First-principles data

Mn(IO3)2 (manganese(II) iodate) in P21 by hybrid DFT (HSE06) -> theoretical direct band gap 3.85 eV, crystal density 4.63 g/cm3, energy relative to the most stable decomposition products -20 meV atom⁻¹; vs measured: Mn(IO3)2 (hexagonal): density = 4.934 g/cm³ (single crystal, from lattice constants, X-ray diffraction)
SrLaScTiO6 in Pc, no spin by DFT (r2SCAN) -> theoretical direct band gap 3.40 eV
RaAg2S2 in I41/amd by hybrid DFT (HSE06) -> theoretical direct band gap 3.15 eV
Cu3VO4 (copper(I) vanadate) in I-42m by hybrid DFT (HSE06) -> theoretical direct band gap 2.01 eV; vs measured: optical gap = 1.17 eV (roughly, at an unstated temperature, by diffuse reflectance, on a powder)